When a two-dimensional crystal of MnSeTe [#156] (layer count 3) is calculated with SCAN+rVV10 (remark: doubtful), the work function Φ is 4.86 eV. When CuNb2Sb3 [P-4m2] is calculated with DFT-PBEsol, the average volume per atom is 19.2 Å³/atom. We ran DFT-PBEsol on a RuCoCu(10-10) slab [#164] (6.7 Å thick) and found that its work function Φ is 4.73 eV. We ran MACE-MPA-0 (machine-learned potential) on HfRuNiSi2 [#119] and found that its lowest optical phonon frequency at Γ (imaginary shown as negative) is 97.12 1/cm. We ran SOGGA11 on Cu3PS4 [#215] and found that its average volume per atom is 17.4 Å³/atom. As measured, Cu3PS4 (Pmn21) has a volume of 17.52 Å³/atom (diffraction). When the (110) surface of Ti8C2N3 [C2/m] (15.3 Å film) is calculated with DFT-PBEsol, the density of states within about 0.2 eV of the Fermi energy is 0.730 states/eV per atom. When a SrMn2F6(010) slab [#12] (6.1 Å thick) is calculated with HSEsol (remark: not the ground state), the largest on-site spin moment is 4.457 Bohr magnetons. When the point defect Sn_Pb (site 2 of 7) in Pb7S3Se3Te [#8] (1 in every 21 substituted) is calculated with DFT-PBEsol, the energy of substitution is 0.22 eV. We ran DFT (r2SCAN) on a (010) film of SrYAuSe3 (about 8 Å thick (on the ordered crystal's own axes)) and found that its CBM depth below vacuum is 3.61 eV. We ran r2SCAN+SOC on the point defect V_Hf^{0} (site 1 of 3) in YHf5N6 [#12] (36-atom host supercell) and found that its density of states within about 0.4 eV of the Fermi energy is 0.206 states/eV per atom. When Fe2IrRh3Pt3 [#8] is calculated with DFT (LDA) (remark: not the ground state; doubtful: it includes the strain energy of another functional's geometry), the formation energy referenced to the C2/m phases of Fe2Ir4Pt3 and Fe2Rh4Pt3 is -9.723 meV per atom. When the point defect La_Y in tetragonal YC2 [#139] (1 in every 8 substituted) is calculated with DFT-PBEsol, the density of states within about 0.4 eV of the Fermi energy is 0.265 states/eV per atom. We ran DFT-PBEsol on Y3Co2Zn [P4/mmm] and found that its average volume per atom is 19.1 Å³/atom. When the (100) surface of YPt2Cu2 [I4/mmm] (3.7 Å film) is calculated with DFT-PBEsol, the surface energy is 1.58 J/m2. When the point defect Sb_In in Bi2Te3-type In2Te3 [#166] (1 in every 14 substituted) is calculated with rVV10, the density of states within about 0.4 eV of the Fermi energy is 0.388 states/eV per atom. When a TiMoSn(110) slab [#139] (6.7 Å thick) is calculated with DFT-PBEsol, the density of states within about 0.2 eV of the Fermi energy is 1.059 states/eV per atom.